Computed values

Ga3InTe3S [P3m1], -2% biaxial strain in the (0001) plane by r2SCAN+D3(BJ) (remark: without LO-TO splitting) => top zone-centre optical mode 297 cm^-1
InRh2Cd [Fm-3m] by HISS (remark: without LO-TO splitting) => top zone-centre optical mode 195 cm^-1
PdCs2F3Cl [Amm2] by r2SCAN meta-GGA (remark: without LO-TO splitting) => top zone-centre optical mode 500 cm^-1
magnesium sulfide [R3m] by r2SCAN meta-GGA (remark: without LO-TO splitting) => top zone-centre optical mode 378 cm^-1 [experiment: MgS (Fm-3m): highest zone-centre phonon = 240 cm⁻¹ (infrared spectroscopy)]
Ga6Se5S [P3m1] by r2SCAN+D3(BJ) (remark: without LO-TO splitting) => top zone-centre optical mode 331 cm^-1
r-BN [R3m], +1% uniaxial strain along [11-20] by rev-vdW-DF2 (remark: without LO-TO splitting) => top zone-centre optical mode 1334 cm^-1 [experiment: unstrained BN (rhombohedral, ABC stacking, R3m): highest zone-centre phonon = 1366 cm⁻¹ (powder, Raman spectroscopy)]
GaHfSi [Imma] by PET-OMat-S (machine-learned potential) (remark: without LO-TO splitting) => top zone-centre optical mode 362 cm^-1
aluminium vanadate [Cmcm] by DFT (PBEsol) (remark: without LO-TO splitting) => top zone-centre optical mode 973 cm^-1
Sn2CdMgP2As2 [P1] by HSE06 hybrid DFT (remark: without LO-TO splitting) => top zone-centre optical mode 355 cm^-1
TaHf2C3 [I4/mmm] by DFT (PBEsol) (remark: without LO-TO splitting) => top zone-centre optical mode 660 cm^-1
Zn2CaRbKSe4 [Cm] by SevenNet-l3i5+D3(BJ) (machine-learned potential) (remark: without LO-TO splitting) => top zone-centre optical mode 237 cm^-1
MnCaSi2O6 [R-3], -3% uniaxial strain along [11-20], other dimensions held by HSE06 hybrid DFT (remark: without LO-TO splitting) => top zone-centre optical mode 1113 cm^-1
Sr3GeO [Pm-3m], on the lattice of Ca3GeO by SevenNet-0 (machine-learned potential) (remark: without LO-TO splitting) => top zone-centre optical mode 342 cm^-1
Cr3Bi2 [R-3m] by DFT (PBEsol) (remark: without LO-TO splitting) => top zone-centre optical mode 326 cm^-1
ZrSiCSn [P3m1] by HSE06 hybrid DFT (remark: without LO-TO splitting) => top zone-centre optical mode 873 cm^-1
Zn2Pt [P-3m1], on the lattice of PtAu2 by CHGNet 0.3.0 (machine-learned potential) (remark: without LO-TO splitting) => top zone-centre optical mode 150 cm^-1
PbNi2Pt [I-4m2] by HSE06 hybrid DFT (remark: without LO-TO splitting) => top zone-centre optical mode 190 cm^-1
fergusonite lutetium tantalate [C2/c], -2.4% biaxial strain in the (001) plane by r2SCAN meta-GGA (remark: without LO-TO splitting) => top zone-centre optical mode 846 cm^-1
ZnHg3MgTe5 [R3m], +2.4% uniaxial strain along [11-20], other dimensions held by MACE-MPA-0 (machine-learned potential) (remark: without LO-TO splitting) => top zone-centre optical mode 242 cm^-1
L12 Rh3Zr [Pm-3m], +3.6% biaxial strain in the (111) plane, other dimensions held by HSE06 hybrid DFT (remark: without LO-TO splitting) => top zone-centre optical mode 194 cm^-1
TaNb2Mo3 [Cmmm] by DFT (PBEsol) (remark: without LO-TO splitting) => top zone-centre optical mode 245 cm^-1
PbAuAs [P3m1], on the lattice of AuSbAs by r2SCAN meta-GGA (remark: without LO-TO splitting) => top zone-centre optical mode 165 cm^-1
lead diselenide [I4/mcm], at 0.5 GPa by GFN1-xTB (tight binding) (remark: without LO-TO splitting) => top zone-centre optical mode 303 cm^-1
IBr [P21/c], at 1 GPa by rVV10 (remark: without LO-TO splitting) => top zone-centre optical mode 200 cm^-1
SnCoSi [F-43m] by MACE-MPA-0 (machine-learned potential) (remark: without LO-TO splitting) => top zone-centre optical mode 257 cm^-1
Al2PtHf6 [P-62m], -2% biaxial strain in the (11-20) plane by SevenNet-0 (machine-learned potential) (remark: without LO-TO splitting) => top zone-centre optical mode 241 cm^-1
PtPb3S7Te [R3m] by r2SCAN meta-GGA (remark: without LO-TO splitting) => top zone-centre optical mode 334 cm^-1
Al2Ga2P3Sb [R3m] by PET-OMat-S (machine-learned potential) (remark: without LO-TO splitting) => top zone-centre optical mode 426 cm^-1
rock-salt silver chloride [Fm-3m], -1.6% uniaxial strain along [111] by DFT (PBEsol) (remark: without LO-TO splitting) => top zone-centre optical mode 119 cm^-1 [experiment: unstrained AgCl (Fm-3m): highest zone-centre phonon = 119 cm⁻¹ (25 K, far-infrared reflection)]
B4CO4 [I-4] by DFT (PBEsol) (remark: without LO-TO splitting) => top zone-centre optical mode 1159 cm^-1
Co2TiSi2 [I4/mmm] by r2SCAN meta-GGA (remark: without LO-TO splitting) => top zone-centre optical mode 560 cm^-1
W3HfB4 [Pmm2] by PET-OMAD-S (machine-learned potential) (remark: without LO-TO splitting) => top zone-centre optical mode 653 cm^-1